Simulation summary

We ran PET-OMat-S+D3(BJ) (machine-learned potential) on ordered Ga0.5Al0.5Sb [R3m] and found that its volume per atom is 29.0 Å^3/atom. We ran SevenNet-l3i5 (machine-learned potential) on Ga3Zn [Pm-3m] and found that its minimum optical phonon frequency ω_min at the Γ point (imaginary modes negative) is 44.04 cm^-1. We ran DFT (PBEsol) on tantalum pentoxide [Cmmm] (initial symmetry P2/m) and found that its volume per atom is 13.8 Å^3/atom. Experiment gives Ta2O5 (Pmmm) a volume of 12.73 Å³/atom (diffraction). When MgAgZnSn [F-43m] is calculated with DFT (PBEsol), the length of lattice vector a is 6.749 Å, the mass per unit volume is 6.834 g/cc and the mean nearest-neighbour distance is 2.922 Å. When RuNbN2 [P4/mmm] is calculated with SevenNet-l3i5 (machine-learned potential), the formation enthalpy is -0.04 eV atom⁻¹. We ran optB88-vdW on ordered CdS0.5Te0.5 [R3m] (at 1 GPa) and found that its volume per atom is 30.0 Å^3/atom. When ordered In0.5Sc0.25Al0.25N [I-42m] is calculated with PET-MAD-S 1.6 (machine-learned potential), the minimum optical phonon frequency ω_min at the Γ point (imaginary modes negative) is 144.4 cm^-1. We ran DFT (PBE) on an atomically thin sheet of NbSnS4 and found that its minimum optical phonon frequency ω_min at the Γ point (imaginary modes negative) is -73.00 cm^-1.